1. CuAl2-type Ta2Ni, (1 0 1)-oriented surface, t_film = 5.8 Å: PBE work function 4.2 eV
2. trigonal PdInSn (P3m1), (11-20)-oriented surface, t_film = 5.1 Å: PBE work function 4.2 eV
3. hexagonal IrPtAu2 (P-6m2), (11-20)-oriented surface, t_film = 4.1 Å: PBE work function 5.0 eV
4. tetragonal ZrTi3N4 (P4/mmm), (1 1 0)-oriented surface, t_film = 10.8 Å: PBEsol work function 2.7 eV
5. tetragonal SrCo2As2 (I4/mmm), (1 0 1)-oriented surface, t_film = 3.7 Å: PBEsol work function 4.4 eV
6. B2 AuMg (Pm-3m), (110) surface, 18.4 Å film: PBEsol work function 4.2 eV
7. hexagonal TiSSe (P6_3mc), 2D sheet, number of layers: 1: LDA work function 5.7 eV
8. LiAu3, (111)-oriented film, film thickness ~9 Å: vdW-DF-C09 work function 4.5 eV
9. PbSiC2 (R3m), (11-20) surface, 5.1 Å film: PBE+D3 work function 4.6 eV
10. monoclinic Ni2Cu3 (C2/m), (0 0 1)-oriented surface, t_film = 4.0 Å: r2SCAN (remark: doubtful) work function 4.3 eV
11. hexagonal close-packed aluminum, (10-10)-oriented surface, t_film = 9.8 Å: PBEsol work function 4.2 eV [experimental value: Al (phase not stated): work function = 4.41 eV (one particular crystal face)]
12. monoclinic TaMoS2Se2 (Cm), 2D sheet, number of layers: 1: LDA (remark: doubtful) work function 5.9 eV
13. monoclinic WMoGe2Si2 (C2/m), (1 0 0)-oriented surface, t_film = 12.0 Å: PBEsol work function 4.5 eV
14. tetragonal Hf3CN2 (I4/mmm), (0 0 1)-oriented surface, t_film = 13.8 Å: PBE work function 2.4 eV
15. simple cubic Ge (Pm-3m), (111) surface, 9.2 Å film: r2SCAN work function 4.4 eV [experimental value: Ge (Fd-3m): work function = 4.8 eV (single crystal, (111) face, photoelectric)]
16. tetrataenite (FeNi), (1 1 0)-oriented surface, t_film = 5.2 Å: r2SCAN work function 4.7 eV
17. monoclinic Cr2MoS6 (C2/m), 2D sheet, thickness of 2 layers: rev-vdW-DF2 work function 5.8 eV
18. PtCoO2 delafossite, (11-20)-oriented surface, t_film = 7.0 Å: PBEsol work function 4.6 eV
19. AgTiGe, (10-10)-oriented film, ≈12-Å-thick layer, indices in the ordered crystal's lattice basis: PBE work function 3.9 eV
20. tetragonal V2CN (P4/mmm), (1 1 0)-oriented surface, t_film = 4.1 Å: PBEsol work function 3.8 eV
21. Fe2CoO3, (001)-oriented film, thickness ~13 Å, Sn replacing the outermost Fe atoms: PBE+U work function 3.7 eV
22. trigonal HfNbN2 (P-3m1), (11-20)-oriented surface, t_film = 7.5 Å: LDA work function 4.2 eV
23. Lu (P63/mmc), (0001) surface, 5.5 Å film: r2SCAN work function 3.4 eV [experimental value: Lu (hcp, P63/mmc): work function = 3.3 eV]
24. monoclinic NiCu4 (C2/m), (1 0 0)-oriented surface, t_film = 10.7 Å: r2SCAN work function 4.6 eV
25. cubic RhAl3 (Pm-3m), (1 1 1)-oriented surface, t_film = 6.7 Å: WC work function 4.5 eV
26. graphite (carbon) (P6_3/mmc), 2D sheet, number of layers: 1: LDA work function 4.5 eV [experimental value: C (graphene monolayer, P63/mmc): work function = 4.4 eV (monolayer, UPS)]
27. tetragonal Cu2ZnPbS4 (I-4), (1 0 0)-oriented surface, t_film = 11.1 Å: revPBE+D3(BJ) work function 4.9 eV
28. MnP (Pnma), (100) surface, 7.7 Å film: PBE work function 4.6 eV
29. WMoN2 (P3m1), (11-20) surface, 7.3 Å film: PBE work function 3.9 eV
30. rutile ruthenium dioxide, (1 0 0)-oriented surface, t_film = 8.9 Å: AM05 work function 5.5 eV [experimental value: RuO2 (tetragonal, P42/mnm): work function = 5.2 eV]
31. monoclinic PtPdF8 (C2), (1 0 0)-oriented surface, t_film = 10.1 Å: PBE work function 8.6 eV
32. tetragonal Mo3B2 (P4/mbm), (1 0 0)-oriented surface, t_film = 6.0 Å: PBE work function 4.5 eV